First-principles data

Ca2VReO6 (space group P21/c) by r²SCAN → largest atomic moment 1.01 μB, magnetisation 0.00 T, size of the spin polarisation at Fermi level 0.0 %, lead of parallel spins over the best other order -104 meV per magnetic atom
trigonal MoNiNaF₆ (space group No. 163) by r²SCAN+U (remark: the magnetic order is undecided) → largest atomic moment 1.77 μB, magnetisation 0.49 T, lead of parallel spins over the best other order 0.0 meV per magnetic atom
monoclinic EuBa₂I₄Cl₂ (space group No. 15) by PBE → largest atomic moment 6.85 μB, magnetisation 0.17 T, lead of parallel spins over the best other order 0.0 meV per magnetic atom
orthorhombic CoNa₂O₃ (space group No. 36) by HSE06 → largest atomic moment 3.01 μB, magnetisation 0.00 T, lead of parallel spins over the best other order -182 meV per magnetic atom
monoclinic Ni₃ZnO₄ (space group No. 12) by PBE → largest atomic moment 1.48 μB, magnetisation 0.31 T, lead of parallel spins over the best other order -184 meV per magnetic atom
Cs2HgTcBr6 (space group Fm-3m) by r²SCAN → largest atomic moment 2.34 μB, magnetisation 0.00 T, lead of parallel spins over the best other order -9 meV per magnetic atom
Y2Fe3NiGe2Si2 (space group C2) by r²SCAN → largest atomic moment 2.60 μB, magnetisation 0.55 T, size of the spin polarisation at Fermi level 10 %, lead of parallel spins over the best other order 10.8 meV per magnetic atom
monoclinic CuK₄O₄ (space group No. 8) by r²SCAN → largest atomic moment 0.40 μB, magnetisation 0.07 T, lead of parallel spins over the best other order 0.0 meV per magnetic atom
CuFeS2 (space group P21/c) by r²SCAN → largest atomic moment 3.26 μB, magnetisation 0.00 T, lead of parallel spins over the best other order -351 meV per magnetic atom [experiment: CuFeS2 (chalcopyrite, I-42d): ordered moment 3.9 μB (for Fe)]
hexagonal FeOHCl (space group No. 186) by r²SCAN+rVV10 → largest atomic moment 3.36 μB, magnetisation 0.00 T, lead of parallel spins over the best other order -2 meV per magnetic atom
rhombohedral CoNi₃O₄ (space group No. 166) by r²SCAN → largest atomic moment 2.50 μB, magnetisation 0.16 T, lead of parallel spins over the best other order -152 meV per magnetic atom
monoclinic FeLi₂O₃ (space group No. 14) by r²SCAN+U → largest atomic moment 3.30 μB, magnetisation 0.00 T, lead of parallel spins over the best other order -38 meV per magnetic atom
monoclinic Sc₂Mn₄Ca₃O₁₁ (space group No. 12) by r²SCAN+U → largest atomic moment 4.15 μB, magnetisation 0.00 T, lead of parallel spins over the best other order -13 meV per magnetic atom
RbNaIrO4 (space group C2/c) by r²SCAN+rVV10 → largest atomic moment 0.89 μB, magnetisation 0.00 T, lead of parallel spins over the best other order -181 meV per magnetic atom
rhombohedral Co₂Fe₂Mn (space group No. 166) by r²SCAN → largest atomic moment 3.39 μB, magnetisation 2.48 T, size of the spin polarisation at Fermi level 8 %, lead of parallel spins over the best other order 182 meV per magnetic atom
tetragonal CrSe (space group No. 131) by r²SCAN → largest atomic moment 3.54 μB, magnetisation 0.98 T, lead of parallel spins over the best other order 4.9 meV per magnetic atom [experiment: CrSe (P63/mmc): ordered moment 2.9 μB (powder, for Cr, in the basal plane, neutron diffraction)]
CeVO4 (space group I41/a) by r²SCAN → largest atomic moment 0.93 μB, magnetisation 0.15 T, lead of parallel spins over the best other order 0.0 meV per magnetic atom
orthorhombic MoBa₂O₄ (space group No. 71) by r²SCAN+U → largest atomic moment 1.08 μB, magnetisation 0.00 T, size of the spin polarisation at Fermi level 0.0 %
rhombohedral AlCu₆K₆F₂₁ (space group No. 148) by r²SCAN → largest atomic moment 0.72 μB, magnetisation 0.00 T, lead of parallel spins over the best other order -45 meV per magnetic atom
tetragonal Mn₄CsAs₃ (space group No. 123) by r²SCAN → largest atomic moment 3.99 μB, magnetisation 0.00 T, lead of parallel spins over the best other order -386 meV per magnetic atom
orthorhombic FeLiNa₄F₈ (space group No. 65) by r²SCAN+U (remark: the magnetic order is undecided) → largest atomic moment 4.08 μB, magnetisation 0.31 T, lead of parallel spins over the best other order 0.0 meV per magnetic atom
triclinic NbUO₄Cl₂ (space group No. 2) by r²SCAN+rVV10 → largest atomic moment 0.86 μB, magnetisation 0.00 T, lead of parallel spins over the best other order -4 meV per magnetic atom
Fe2Se3 (space group Cc) by r²SCAN → largest atomic moment 3.39 μB, magnetisation 0.00 T, lead of parallel spins over the best other order -511.4 meV per magnetic atom
orthorhombic SnPdTh (space group No. 62) by r²SCAN → largest atomic moment 0.08 μB, magnetisation 0.03 T, size of the spin polarisation at Fermi level 40 %, lead of parallel spins over the best other order 5 meV per magnetic atom
GdAuAl (space group P-62m) by r²SCAN → largest atomic moment 7.16 μB, magnetisation 1.38 T, size of the spin polarisation at Fermi level 16 %, lead of parallel spins over the best other order 12 meV per magnetic atom
cubic Cr₆CSb₂N (space group No. 225) by PBE → largest atomic moment 1.15 μB, magnetisation 0.00 T, size of the spin polarisation at Fermi level 0.0 %, lead of parallel spins over the best other order -28 meV per magnetic atom
monoclinic Mn₃Cu₂O₈ (space group No. 12) by r²SCAN+rVV10 → largest atomic moment 2.49 μB, magnetisation 0.00 T, lead of parallel spins over the best other order -2 meV per magnetic atom
β-Co₂As₂O₇ (space group No. 12) by r²SCAN+U → largest atomic moment 2.63 μB, magnetisation 0.00 T, lead of parallel spins over the best other order -10 meV per magnetic atom
orthorhombic ReTiPb₂O₆ (space group No. 25) by r²SCAN+U → largest atomic moment 1.13 μB, magnetisation 0.00 T, lead of parallel spins over the best other order -318 meV per magnetic atom
EuRe4B4 (space group P42212) by r²SCAN → largest atomic moment 6.56 μB, magnetisation 0.66 T, size of the spin polarisation at Fermi level 31 %, lead of parallel spins over the best other order 3 meV per magnetic atom
triclinic Co₃Na₄O₈ (space group No. 1) by r²SCAN+U (remark: the magnetic order is undecided) → largest atomic moment 2.76 μB, magnetisation 0.21 T
hexagonal Co₄NdB (space group No. 191) by r²SCAN (remark: 4f moments left out; the magnetic order is undecided) → largest atomic moment 1.97 μB, magnetisation 0.67 T [experiment: ordered moment 2 μB (for Nd, 2 K, 1b site), saturation moment per atom 0.98 μB]